{"compound": "BiNbSe4", "space_group": "P-6m2", "system": "-3.6% biaxial strain in the (0001) plane, other dimensions held", "method": "PBE+D3(BJ)", "calculated band gap [eV]": 0.00}
{"compound": "aluminium telluride (Al2Te3)", "system": "sheet", "method": "optB88-vdW", "calculated band gap [eV]": 0.00}
{"compound": "WNbTe4", "system": "sheet", "method": "rev-vdW-DF2", "calculated band gap [eV]": 0.00}
{"compound": "Ta2V3CN4", "space_group": "Cm, no. 8", "method": "r2SCAN+rVV10", "calculated band gap [eV]": 0.00}
{"compound": "InGaN2", "space_group": "Cm", "system": "+5.4% shear strain between [100] and [010]", "method": "GW (G0W0@PBE)", "calculated band gap [eV]": 0.93, "observed": "In0.5Ga0.5N (alloy, wurtzite, P63mc): band gap 1.75 eV (film, 295 K, optical absorption)"}
{"compound": "ScTi6V", "space_group": "P-6m2, no. 187", "method": "DFT-PBE", "calculated band gap [eV]": 0.00}
{"compound": "LaLuAl2O6", "space_group": "I-42m, no. 121", "system": "(100)-plane biaxial strain: -1.2%", "method": "DFT-PBEsol", "calculated band gap [eV]": 3.84}
{"compound": "tetragonal strontium magnesium tungstate", "method": "PBE0@PBE", "calculated band gap [eV]": 5.61, "observed": "optical gap 3.6 eV (at room temperature, from the onset of optical absorption)"}